Computed values

Calculations on tetragonal potassium borohydride with AM05 yield a calculated smallest direct band-gap energy Eg,dir of 6.04 eV.
With BEEF-vdW, we obtain for CdCl2-type NiI2 in R-3m (remark: in its own antiferromagnetic order) a total magnetic moment per atom of 0.00 μB/atom.
With GGA-PBE, we obtain for titanium oxybromide in Pmmn (remark: it relaxed far from the starting structure) a total magnetic moment per atom of 0.00 μB/atom.
Calculations on ruthenium diselenide in Pa-3 (at the r²SCAN equilibrium geometry) with r²SCANh yield a calculated VBM–CBM gap of 1.10 eV. When it is measured, the band gap is 0.9 eV.
With r²SCAN+D4, we obtain for NbRh3 in Pm-3m an elastic constant C33 of 442 GPa, an elastic constant C44 of 199 GPa and an elastic constant C66 of 199 GPa.
With HSE06, we obtain for NiCr2O4 in Fd-3m a calculated VBM–CBM gap of 3.57 eV. In the lab, it shows an optical gap of 1.8 eV (spinel, ceramic, 298 K, direct-transition plot, UV-Vis absorption).
With r²SCAN0, we obtain for α-germanium selenide a lattice parameter a of 11.223 angstrom, a lattice parameter b of 3.766 angstrom and a lattice constant c of 4.654 angstrom. When it is measured, a = 10.79, b = 3.82, c = 4.38 Å (diffraction, on the paper's own axes).
With HSE06+D3, we obtain for BaLa2In2Se7 in Pbam a volume per atom of 26.3 Å³/atom.
With G0W0 and the Bethe-Salpeter equation, for the lowest exciton, which may be dark or indirect, we obtain for Li2SO4·H2O in P21 (at the r²SCAN equilibrium geometry) a calculated optical bandgap (Eg^opt) of 8.31 eV.
With r²SCAN+D4, we obtain for HgTe in F-43m a B0 of 42 GPa. Experiment gives HgTe (F-43m) a bulk modulus of 42.3 GPa.
With LDA, we obtain for hexagonal tantalum diboride a B0 of 334 GPa. Measurements on it find a bulk modulus of 336.3 GPa (AlB2-type hexagonal, powder, equation of state from high-pressure X-ray diffraction).
With r²SCAN-L, we obtain for sylvanite AgAuTe4 a formation energy of -0.07 eV/atom.
With revTPSS, we obtain for t-tellurium a lattice parameter a of 4.414 angstrom and a lattice constant c of 6.021 angstrom. When it is measured, a = 4.456, c = 5.927 Å (hexagonal A8, 293 K).
With r²SCAN, we obtain for alpha-antimony telluride an isotropic shear modulus of 14.6 GPa, an isotropic modulus of elasticity E of 35.6 GPa, a polycrystalline Poisson's ratio ν of 0.222, an elastic constant C11 of 68.4 GPa, an elastic constant C12 of 16.9 GPa and an elastic constant C13 of 10.6 GPa. Experiment gives it a shear modulus of 18 GPa (polycrystal, 300 K, resonant ultrasound) and a Young's modulus of 45 GPa (polycrystal, 300 K, resonant ultrasound).
With r²SCAN+D4, we obtain for cubic double perovskite strontium aluminum niobate a static εr of 25.1. As measured, Sr2AlNbO6 (Fm-3m) has a static permittivity of 19 (ceramic, at 8.3 GHz, sintered in oxygen).
With GGA-PBEsol, we obtain for Ba6Al4(B6O13)(B6O14)(BO3)2 in P-1 a volume per atom of 12.4 Å³/atom. In the lab, it shows a volume of 12.44 Å³/atom (290 K, diffraction).
Calculations on face-centered cubic iridium with optB86b-vdW yield an isotropic shear modulus of 229 GPa, an isotropic modulus of elasticity E of 569 GPa, a polycrystalline Poisson's ratio ν of 0.242, an elastic constant C11 of 610 GPa, an elastic constant C12 of 246 GPa and an elastic constant C13 of 246 GPa. When it is measured, the shear modulus is 214 GPa, the Young's modulus is 528 GPa (fcc), the Poisson's ratio is 0.26, the C11 is 580 GPa (single crystal, 300 K) and the C12 is 242 GPa (single crystal, 300 K).
With PET-OMATPES (a learned potential that was trained on r²SCAN), at its own relaxed structure and not DFT's, we obtain for strontium tetraborate in Pmn21 a formation energy of -2.82 eV/atom. As measured, it has a formation enthalpy of -3332.6 kJ/mol (orthorhombic, 298 K).
With vdW-DF3-opt2, we obtain for Ca5(PO4)3F in P63/m a calculated VBM–CBM gap of 5.62 eV.
Calculations on Pb2VO2(SeO3)2Cl in P21 (on the r2SCAN structure) with HISS yield a calculated VBM–CBM gap of 2.90 eV. As measured, Pb2VO2(SeO3)2Cl (monoclinic) has a band gap of 2.41 eV.
With LDA, we obtain for tetragonal cerium dicarbide a total magnetic moment per atom of 0.00 μB/atom.
With optB88-vdW, we obtain for mullite-type BiMn2O5 a Mn spin magnetic moment ms of 2.98 μ_B.
Calculations on Mn7SiO12 in I41/acd with PBE0 yield a calculated smallest direct band-gap energy Eg,dir of 2.63 eV.
With BLYP, we obtain for β-brass (CuZn) in Pm-3m an isotropic shear modulus of 19.8 GPa, an isotropic modulus of elasticity E of 55.5 GPa, a polycrystalline Poisson's ratio ν of 0.399, an elastic constant C11 of 93.6 GPa, an elastic constant C12 of 90.7 GPa and an elastic constant C13 of 90.7 GPa. As measured, it has a shear modulus of 36.9 GPa (298 K, Hill average of single-crystal elastic constants, ultrasonic), a Poisson's ratio of 0.356 (298 K, adiabatic, Hill average of single-crystal elastic constants, ultrasonic), a C11 of 129.1 GPa (single crystal) and a C12 of 110 GPa (B2, single crystal, 298 K). As measured, CuZn (bcc) has a Young's modulus of 98.067 GPa (polycrystal).
Calculations on hcp titanium with HSE06+D3 yield a Debye temperature θD of 522 K. Experimentally, it has a Debye temperature of 430 K (approximate).
With PBE+D3, we obtain for Cs3Nb2AsSe11 in Cc a lattice parameter a of 15.147 angstrom, a lattice parameter b of 13.791 angstrom, a lattice constant c of 10.121 angstrom and a unit cell parameter beta of 97.73 deg.
Calculations on alpha-ferric oxide in R-3c with LDA yield a Fe spin magnetic moment ms of 0.94 μ_B. When Fe2O3 (R-3c) is measured, the ordered moment is 5 μB (α, corundum, for Fe, approximate, neutron diffraction).
Calculations on TiMn2 in P63/mmc with GGA-PBE yield a volume per atom of 12.6 Å³/atom. Measurements on it find a volume of 13.27 Å³/atom (diffraction).
With r²SCAN, we obtain for rock-salt ytterbium phosphide a lattice parameter a of 5.607 angstrom. As measured, it has a = 5.551 Å (diffraction).
Calculations on brucite magnesium hydroxide with optB86b-vdW yield an elastic constant C33 of 65.3 GPa, an elastic constant C44 of 27.3 GPa and an elastic constant C66 of 57.8 GPa. When Mg(OH)2 (P-3m1) is measured, the C33 is 46.3 GPa (brucite, trigonal, single crystal, 300 K, Brillouin scattering) and the C44 is 21.7 GPa (brucite, trigonal, single crystal, 300 K, Brillouin scattering).
Calculations on Ga2SnGeS6 in Fdd2 with HSE06, corrected for spin-orbit coupling yield a calculated smallest direct band-gap energy Eg,dir of 2.08 eV.
Calculations on Pd2Al in Pnma with B3LYP yield a lattice parameter a of 5.635 angstrom, a lattice parameter b of 4.060 angstrom and a lattice constant c of 7.899 angstrom.